Simulation summary

[PBEsol] Co2AgCu in P-6m2, hexagonal: volume = 12.4 A^3/atom
[PET-OMAD-S (machine-learned potential)] Sn2ZnTe3 in P-3m1, trigonal: heat of formation = -0.25 eV atom⁻¹
[PET-OMat-S (machine-learned potential)] HfN (hafnium nitride) in P63/mmc, hexagonal: volume = 12.1 A^3/atom [experiment: HfN (Fm-3m): volume 11.53 Å³/atom (diffraction)]
[PBEsol] wurtzite zinc sulfide: ρ = 4.199 g cm⁻³, mean nearest-neighbor separation = 2.321 angstrom, cell length a = 3.785 angstrom, unit-cell parameter c = 6.211 angstrom, average Zn-site bond length (4 nearest neighbors) = 2.322 angstrom [experiment: density 4.09 g/cm³ (wurtzite 2H, X-ray density), a = 3.823, c = 6.256 Å (wurtzite)]
[GFN1-xTB (tight binding)] ZrSi5N8 in Pm, -0.8% biaxial strain in the (100) plane: theoretical minimum vertical band gap = 1.595 eV
[MACE-MPA-0 (machine-learned potential)] InGaAsSb in Pmm2, orthorhombic (remark: without LO-TO splitting): highest-frequency Γ mode without LO–TO splitting = 212 cm-1
[LDA] Ba2ZrTiO6 in Fm-3m, at 2.5 GPa: reciprocal of the direction-averaged inverse hole effective mass = 1.161 m0
[GFN1-xTB (tight binding)] In2GaAl2P5 in Cm, monoclinic, +0.75% equibiaxial strain in (100): volume = 23.5 A^3/atom
[PET-OMAD-S+D3(BJ) (machine-learned potential)] AuAgTe4 in P2/c, monoclinic, uniaxial [010] strain of +1.5% (remark: doubtful: it relaxed to a cell whose proportions differ from the given one's by over 8%; without LO-TO splitting): highest-frequency Γ mode without LO–TO splitting = 152 cm-1 [experiment: unstrained AuAgTe4 (P2/c): highest zone-centre phonon 158 cm⁻¹ (300 K, polarized Raman)]
[rigid-ion Morse (force field)] cubic strontium titanate in Pm-3m, cubic, uniaxial ε_[001] = +3%, ε⊥ = 0: strain energy = 7.804 meV per atom, uniaxial stress (+ tensile, − compressive) = 6.559 GPa
[WC] 2H-silicon carbide in P63mc, hexagonal, starting prototype: wurtzite (remark: doubtful: it includes the strain energy of another functional's geometry): total energy with respect to the P3m1 structure = 2.79 meV per atom
[PBE] Li8SrCaB4O12 in P2/m, monoclinic, +4.5% shear deformation between [001] and [010]: reciprocal of the direction-averaged inverse hole effective mass = 5.865 m0, strain energy = 1.854 meV per atom, shear stress σs = 1.236 GPa